Calculated properties

We ran DFT (r2SCAN) on Cd6S2SeTe3 (space group Cm) (+1% biaxial strain parallel to (001)) and found that its cell length a is 14.83 Å, its unit cell dimension b is 4.486 Å, its c-axis lattice parameter is 12.27 Å, its density ρ is 5.385 g/cm³, its mean nearest-neighbor separation is 2.661 Å and its minimum first-shell coordination distance d_min of Te is 2.791 Å.
We ran DSH on C16H6Cl2N4 (space group P21/c) and found that its calculated smallest direct gap is 3.522 eV.
We ran DFT (r2SCAN) on MgGeIn2O5 (space group P3m1) (remark: doubtful: it includes the strain energy of another functional's geometry) and found that its formation energy is -1.6 eV per atom.
When Nb2Ni3Si4 (space group P-3m1) is calculated with MACE-MPA-0 (machine-learned potential) (remark: without LO-TO splitting), the highest Γ-point phonon frequency is 326 1/cm.
When CaMg2Hg3O6 (space group C2/m) is calculated with DFT (PBEsol), the orientationally averaged effective hole mass (harmonic average) is 1.244 mₑ.
When LaMnSbO6 (space group P312) (+1% biaxial strain parallel to (0001)) is calculated with DFT (PBEsol), the strain perpendicular to the (0001) plane is -1.110 %.
We ran hybrid DFT (HSE06) on CoTiF6 (space group Fm-3m) (keeping the MnTiF6 lattice) and found that its maximum spin magnetic moment on a single atom is 2.808 μB.
We ran DFT (PBEsol) on In4Ga2P5As (space group P3m1) (+4.5% uniaxial strain along [1-100]) and found that its energy difference ΔE with respect to the unstrained lattice is 13.45 meV per atom and its uniaxial stress (+ tensile, − compressive) is 4.038 GPa.
When Ti2Co4Al3 (space group P-3m1) is calculated with DFT (LDA), the DOS within ~0.2 eV of EF is 0.803 states/eV per atom and the maximum spin magnetic moment on a single atom is 0.000 μB.
When Fe4GaAl5 (space group P4/mmm) (spins alternating (110) planes) is calculated with hybrid DFT (HSE06), the DOS within ~0.4 eV of EF is 0.323 states/eV per atom and the maximum spin magnetic moment on a single atom is 2.534 μB.
As measured, unstrained TiC (Fm-3m) has a volume of 10.13 Å³/atom (diffraction). We ran DFT (r2SCAN) on rock-salt TiC (space group Fm-3m) (uniaxial strain ∥ [110]: -1%) and found that its volume is 10 Å³/atom.
When Hf2ZrNbS8 (space group P3m1) (under an applied pressure of 8 GPa) is calculated with PBEsol+DMFT, the largest paramagnetic-state d-shell local moment at long times is 0.192 μB, the maximum instantaneous local moment of a d shell is 1.682 μB and the mass enhancement factor is 1.147.
When HfTi5Sn4 (space group P4/m) (+1.5% biaxial strain in the (001) plane) is calculated with DFT (r2SCAN), the cell length a is 7.509 Å, the c-axis lattice parameter is 3.561 Å, the density ρ is 7.383 g/cm³, the mean nearest-neighbor separation is 2.790 Å, the minimum first-shell coordination distance d_min of Sn is 2.760 Å and the maximum distance from Sn to its first-shell neighbors is 2.958 Å.
When Sr2As2O2Se3 (space group C2/m) (on the lattice of Sr2Sb2O2Se3) is calculated with B1WC, the calculated Eg is 1.4 eV.
When TaIrGe (space group P-42m) is calculated with PET-MAD-S 1.6 (machine-learned potential), the formation energy is -0.4 eV per atom.
We ran DFT (r2SCAN) on zinc-blende BeTe (-0.8% biaxial strain parallel to (111)) and found that its me* is 0.35 mₑ.
When Sr2Pb3O8 (space group C2/m) is calculated with DFT (r2SCAN), the calculated Eg is 1.6 eV.
We ran DFT (PBEsol) on ordered InZrSe1.5S1.5 (space group Pm) and found that its volume is 23 Å³/atom.
When BaBiCuTe3 (space group Cmcm) is calculated with PET-OMAD-S (machine-learned potential), the formation energy is -0.7 eV per atom.
In the lab, unstrained WS2 (3R, R3m) shows an optical gap of 2.07 eV. We ran HSE06+D3 on 3R-WS2 (space group R3m) (+4.5% shear strain between [1-100] and [11-20]) and found that its calculated Eg is 1.7 eV.
We ran DFT (r2SCAN) on Ti2Mo2C3 (space group R3m) and found that its DOS within ~0.2 eV of EF is 0.554 states/eV per atom.
We ran DFT (r2SCAN) on Mn2Hf2CSi2 (space group I4/mmm) (spins ferromagnetic) and found that its DOS within ~0.4 eV of EF is 0.524 states/eV per atom, its spin polarisation of the electronic states near the Fermi level is -5.12 % and its maximum spin magnetic moment on a single atom is 1.413 μB.
We ran DFT (r2SCAN) on Ti3FePdNi3 (space group P4mm) and found that its calculated Eg is 0.0 eV.
We ran HSE06+D3(BJ) on PbH3BrClF (space group Pnma) (under an applied pressure of 4 GPa) and found that its calculated Eg is 3.4 eV.
We ran OFR2 on LiCa2RuO6 (space group I4/m) and found that its DOS within ~0.2 eV of EF is 0.366 states/eV per atom, its spin polarisation of the electronic states near the Fermi level is 75.25 % and its maximum spin magnetic moment on a single atom is 0.618 μB.
We ran WC on ordered ZrIn0.5Al0.375Ga0.125 (space group I4/mmm) (remark: doubtful: it includes the strain energy of another functional's geometry) and found that its formation energy is -0.5 eV per atom.
When Fe3Co3Cu4 (space group P3m1) is calculated with MACE-MPA-0 (machine-learned potential), the B0 is 130 GPa.
When Mg5Zr3 (space group I4/mmm) is calculated with MACE-MPA-0 (machine-learned potential), the volume is 22 Å³/atom.
We ran DFT (r2SCAN) on Ba5Ga (space group P4/mmm) and found that its DOS within ~0.2 eV of EF is 1.408 states/eV per atom, its shear modulus (VRH average) is 5.30 GPa, its VRH Young's modulus is 13.65 GPa, its single-crystal elastic constant C11 is 27.87 GPa, its single-crystal elastic constant C12 is 2.09 GPa and its single-crystal elastic constant C13 is 6.06 GPa.
When HfTa2Fe3 (space group P4/mmm) is calculated with MACE-MPA-0 (machine-learned potential), the shear modulus (VRH average) is 74.84 GPa, the VRH Young's modulus is 196.6 GPa, the single-crystal elastic constant C11 is 284.9 GPa, the single-crystal elastic constant C12 is 124.5 GPa, the single-crystal elastic constant C13 is 125.0 GPa and the single-crystal elastic constant C33 is 264.5 GPa.
When a sheet of ordered GeSe0.5Te0.5 (uniaxial strain of -1.5% parallel to the shortest primitive vector) is calculated with DFT (PBEsol), the calculated smallest direct gap is 0.692 eV.
When ordered Sn0.2Ge0.8Se (space group Immm) (uniaxial strain ∥ [001]: +1%) is calculated with DFT (r2SCAN), the maximum distance from Se to its first-shell neighbors is 2.973 Å.